Simulation summary

Cu2O [Pn-3m, No. 224], temperature: 600, bands: hse06, carriers: holes, doping: 21 | phonons at Γ and the response to a field (r²SCAN) | static permittivity, as AMSET was given it 9.2 | polar phonon's effective energy 51 meV
Cu2CdGeSe2S2 [C2, No. 5] | r2SCAN | shear modulus 27 GPa | Young's modulus 72 GPa
CaLa2Si2S2 [R-3m, No. 166] | r2SCAN | phonon-limited resistivity at 300 K along the best direction 20.64 μΩ cm
Sr2GaNbO6 [I4/m, No. 87] | HSE06 | calculated band gap 4.96 eV; vs experiment: band gap = 3.8 eV (powder, diffuse reflectance)
Li4Ag3Se(170) surface [Cmcm, No. 63] | r2SCAN | surface energy 0.62 J/m2
Li2Rh [P6/mmm, No. 191], spin-orbit: if heavy | phonons alone in r²SCAN, at 300 K | phonon-limited resistivity at 300 K in r2SCAN, with any correction for spin-orbit coupling 4.47 μΩ cm | mean free path of electrons at 300 K in r2SCAN, with any correction for spin-orbit coupling 26.9 nm
Ca2PbO4 [Pbam, No. 55], temperature: 300 | r²SCAN+rVV10 | lattice thermal conductivity along c at 300 K by the Boltzmann equation in r2SCAN 12.74 W/(m K)
ScTa3O6 [P-62m, No. 189] | r2SCAN | density 9.51 g/cm³ | energy above competing phases 58 meV/atom | cohesive energy 7.40 eV/atom
Ba3Nb5O14N [Pc, No. 7] | r²SCANh | volume 14.0 Å³/atom
W2Be2C3 [P63/mmc, No. 194] | HSE06 | net moment 0.00 μB/atom
AlS [Pnnm] | r2SCAN | volume 23.2 Å³/atom
MgGa2Al4SiN8 [Pm, No. 6] | r²SCAN+rVV10 | net moment 0.00 μB/atom
Ba2Ge [Fm-3m, No. 225] | r2SCAN | density 4.47 g/cm³ | energy above competing phases 37 meV/atom | cohesive energy 3.25 eV/atom
Li2In4AlAs3Se4 [C2], (10-1) surface | r²SCAN+rVV10 | surface energy 0.75 J/m2
CdGa4Bi4S [R3m, No. 160] | r²SCAN+rVV10 | volume 30.2 Å³/atom
YOF [P4/n, No. 85] | r2SCAN | energy of formation -4.18 eV/atom; vs experiment: YOF (R-3m): formation enthalpy = -1235 kJ/mol (powder, 298 K, oxide melt drop solution calorimetry)
Bi4Ta6Nb12O13 [P4/mmm] | r2SCAN | energy above competing phases 63 meV/atom | cohesive energy 6.48 eV/atom | states at Fermi level 0.41 per eV per atom
Na4CaCd12In12 [I-43m, No. 217] | r2SCAN | density 6.79 g/cm³ | cohesive energy 1.79 eV/atom | states at Fermi level 0.34 per eV per atom
CuGaCl4 [P-42c, No. 112], temperature: 300, bands: hse06, carriers: electrons, doping: 19 | AMSET without the carriers' screening of phonons (r²SCAN's bands fitted to HSE06's, with spin-orbit coupling) | Seebeck coefficient with 10¹⁹ electrons per cm³ at 300 K by AMSET -206 μV/K | peak power factor with electrons at 300 K by AMSET 1.2 μW/(cm K²) | peak power factor with electrons at 300 K by AMSET along the best axis 1.2 μW/(cm K²) | ratio of the best axis's peak power factor with electrons at 300 K by AMSET to the worst axis's at that doping 1.0 | peak figure of merit with electrons at 300 K for an assumed lattice 0.03
Cu3HgZn2GaSiTe8 [P2, No. 3] | HSE06 | calculated band gap 1.11 eV
Na3Li3As2 [P21/m, No. 11] | r2SCAN | energy of formation -0.67 eV/atom
Ti2Nb3Co4CuSi5 [I-4m2, No. 119] | HSE06 | calculated least direct gap 1.19 eV
KVMoO6 [Cm, No. 8] | r²SCAN+rVV10 | shear modulus 30 GPa | Young's modulus 78 GPa
La2TiVO6 [P21/c, No. 14] | r²SCAN+U | calculated Kane energy of the transition across the least direct gap 0.08 eV | calculated height of the onset of absorption above the band gap 0.16 eV | birefringence at 589 nm 0.137 | refractive index at 589 nm 1.76
Pr23Ir7Tl4 [P63mc, No. 186] | r2SCAN (remark: 4f moments left out) | net moment 0.00 μB/atom
Zn7CoTe8 [F-43m, No. 216] | r²SCAN+rVV10 | density 5.72 g/cm³ | energy above competing phases 27 meV/atom | cohesive energy 2.76 eV/atom
Cs2InBi [I41cd, No. 110] | HSE06 | calculated band gap 0.84 eV
DyNbO4 [I41/a, No. 88] | r2SCAN (remark: 4f moments left out) | net moment 0.00 μB/atom
IrSbTe [P213, No. 198] | r²SCAN with the gap of HSE06, with independent particles | film's extinction coefficient k at 365 nm 2.82 | film's refractive index n at 365 nm 4.28
BaYAlTiO6 [Pc, No. 7] | MS2 | calculated band gap 2.42 eV
GeSiBr [P63/mmc, No. 194] | rev-vdW-DF2 | volume 26.1 Å³/atom
Sr2Te5Cl2 [Cmcm], wavelength: 633, thickness: 10 | r2SCAN | least plasma energy over polarisations 0.01 eV | ratio of the second-greatest to the greatest of the three principal plasma energies 0.99 | width of the clear window above the lowest plasmon 0.00 eV | reflectance at 633 nm 69 % | plasmonic quality −ε1/ε2 at 633 nm 7.45 | lightness L* 86